orthorhombic NbVN2 (Pmm2, #25) by DFT (r2SCAN) -> density of states within about 0.4 eV of the Fermi level 0.147 states/eV per atom
trigonal TiNb3Al2C2 (P3m1, #156) by DFT (LDA) -> density of states within about 0.4 eV of the Fermi level 0.355 states/eV per atom
orthorhombic NbWV2O8 (Cmm2, #35) by DFT-PBE -> density of states within about 0.4 eV of the Fermi level 0.400 states/eV per atom, spin polarisation near the Fermi level 14.49 %, largest spin moment on one atom 1.487 μB
trigonal TiReSi (P31m, #157), silver replacing rhenium, 1 of 9 replaced by DFT-PBEsol -> density of states within about 0.4 eV of the Fermi level 0.346 states/eV per atom
epsilon-triiron nitride by DFT-PBEsol -> density of states within about 0.4 eV of the Fermi level 0.918 states/eV per atom, spin polarisation near the Fermi level -36.29 %, largest spin moment on one atom 1.947 μB [measured: ordered moment 2 μB (powder, for Fe, SQUID magnetometry)]
monoclinic Ta5NbN6 (Pm, #6), neutral niobium-on-tantalum antisite (site 5 of 5), 24-atom simulation cell by DFT (r2SCAN) -> density of states within about 0.4 eV of the Fermi level 0.104 states/eV per atom
tetragonal LaRuSi (P4/nmm, #129), copper replacing ruthenium, 1 of 8 replaced by DFT-PBEsol -> density of states within about 0.4 eV of the Fermi level 0.648 states/eV per atom
PdSe2 (Pa-3), neutral Se vacancy, 24-atom cell by rev-vdW-DF2 -> density of states within about 0.4 eV of the Fermi level 0.595 states/eV per atom
orthorhombic Zr3Ta3Mo2Si4 (Amm2, #38) by DFT-PBEsol -> density of states within about 0.4 eV of the Fermi level 0.644 states/eV per atom
BaFe2Al9 (P6/mmm), Au substituting for Fe, 25% Au by DFT (r2SCAN) -> density of states within about 0.4 eV of the Fermi level 0.330 states/eV per atom
monoclinic ordered Zr0.25Ti0.75Si (Pm, #6) by DFT-PBEsol -> density of states within about 0.4 eV of the Fermi level 0.389 states/eV per atom
trigonal Ge2SbGaTe5 (P3m1, #156), neutral tellurium-on-gallium antisite, 36-atom simulation cell by DFT (LDA) -> density of states within about 0.4 eV of the Fermi level 0.302 states/eV per atom
rhombohedral ordered Ge0.875Si0.125 (R3, #146) by DFT-PBE -> density of states within about 0.4 eV of the Fermi level 0.191 states/eV per atom
trigonal ordered TaWS3.5Se0.5 (P3m1, #156), neutral selenium-on-sulfur antisite (site 7 of 7), 36-atom simulation cell by optB88-vdW -> density of states within about 0.4 eV of the Fermi level 0.328 states/eV per atom
α-iron, substitutional manganese atom, 12.5% Mn doping by DFT-PBEsol -> density of states within about 0.4 eV of the Fermi level 1.089 states/eV per atom, spin polarisation near the Fermi level 41.53 %, net spin moment of the cell 15.76 μB, largest spin moment on one atom 2.073 μB
orthorhombic VNbS4 (Cmmm, #65) by DFT (LDA) -> density of states within about 0.4 eV of the Fermi level 0.655 states/eV per atom
Zr2Ti3N5 (C2/m), neutral Zr vacancy, 30-atom cell by DFT-PBE -> density of states within about 0.4 eV of the Fermi level 0.323 states/eV per atom
TiMoSe4 (P-6m2), Al substituting for Mo, 1 in 4 by GFN1-xTB (tight binding) (remark: doubtful: it relaxed to a cell whose proportions differ from the given one's by over 8%) -> density of states within about 0.4 eV of the Fermi level 0.941 states/eV per atom
monoclinic Be5Fe2Al4 (C2/m, #12), zinc replacing beryllium (site 3 of 3), 1 of 15 replaced by DFT (LDA) -> density of states within about 0.4 eV of the Fermi level 0.374 states/eV per atom
trigonal GeSi8C3 (P3m1, #156), neutral vacancy on the silicon sublattice (site 6 of 8), 36-atom simulation cell by DFT-PBEsol -> density of states within about 0.4 eV of the Fermi level 0.184 states/eV per atom
monoclinic ordered Si2.5Ge0.5C2 (Cm, #8), neutral copper interstitial, 30-atom simulation cell by PBEsol+D3(BJ) -> density of states within about 0.4 eV of the Fermi level 0.081 states/eV per atom
hexagonal Tl2VCS (P-6m2, #187), nitrogen replacing carbon, 1 of 7 replaced by DFT-PBEsol -> density of states within about 0.4 eV of the Fermi level 0.493 states/eV per atom, spin polarisation near the Fermi level 47.87 %, net spin moment of the cell 6.942 μB, largest spin moment on one atom 0.861 μB
alpha-stannous oxide, indium replacing tin, 6.25% In doping by DFT (LDA) -> density of states within about 0.4 eV of the Fermi level 0.099 states/eV per atom
CrB-type calcium monosilicide, antimony replacing silicon, 12.5% Sb doping by PBE+D3 (remark: doubtful: the average over energy may be far from the value at the Fermi level itself, and can even change the other way) -> density of states within about 0.4 eV of the Fermi level 0.439 states/eV per atom